NbGe2Sb in R3m by RPBE -> volume 21.7 Å^3/atom
InGaN2 in P3m1 by GFN1-xTB (tight binding) -> volume 15.0 Å^3/atom
HfNbO4 in P-4m2, #115, uniaxial [001] strain of +2% by RPBE -> N(E) within ~0.2 eV of EF 0.662 states/eV per atom
Hf4Co7Ge6 in Im-3m, #229, -3% (001) biaxial strain by PBE -> theoretical density 11.16 g/cc, mean NN distance 2.456 angstrom, d_min(Ge–first shell) 2.364 angstrom, largest Ge–ligand distance in the first coordination shell 2.566 angstrom, lattice strain perpendicular to the (001) planes 2.539 %
YScGaN3 in P3m1 by LDA -> electron effective mass m* 0.36 m0
D022 ZrAl3 in I4/mmm by PBEsol (remark: doubtful: it includes the strain energy of another functional's geometry) -> E_form -0.48 eV/atom; vs lab value: ZrAl3 (D023 tetragonal (tI16), I4/mmm): formation enthalpy -206.4 kJ/mol (298 K, solution calorimetry in liquid Al)
In5GaS6, nanosheet, using the In5GaSe6 cell parameters by HSE06@PBE -> computed smallest valence-to-conduction band gap at the same k-point 1.913 eV
CrMoN2 in P-3m1, #164, using the WMoN2 cell parameters by PBE -> N(E) within ~0.2 eV of EF 0.750 states/eV per atom, ⟨vF⟩ 3.205 10⁵ m/s, DOS spin polarization near EF 39.46 %, maximum atom-resolved spin moment 1.389 μ_B
Nb2MoS5Se, nanosheet by PBE (remark: doubtful) -> conduction band minimum below the vacuum level 5.77 eV
LiAg7O4 in C2/m, #12, biaxially strained by +3% in the (100) plane, cell otherwise fixed by PBEsol -> average in-plane stress (tensile positive) 4.506 GPa
PbSi5Ge6 in P3m1, #156 by AM05 -> volume 23.0 Å^3/atom
Ge2Ti2Te5 in P-3m1, #164, uniaxial [11-20] strain of +1% by rev-vdW-DF2 -> lattice parameter a 3.810 angstrom, unit-cell edge length c 18.47 angstrom, theoretical density 6.253 g/cc, mean NN distance 2.821 angstrom, d_min(Ge–first shell) 2.917 angstrom, largest Ge–ligand distance in the first coordination shell 3.259 angstrom